Simulation summary

[r2SCAN meta-GGA] Sc3Mn3Ge2Si in P-62m: volume per atom = 16.9 A^3/atom
[r2SCAN+rVV10] C10H13NO5 in P-1: volume per atom = 8.6 A^3/atom
[r2SCAN meta-GGA] Ba2Pd6ZnAs in C2/m: volume per atom = 21.9 A^3/atom
[r2SCAN meta-GGA] Ba4YCu3O9 in Pm-3n: volume per atom = 15.4 A^3/atom; vs expt.: volume 15.44 Å³/atom (diffraction)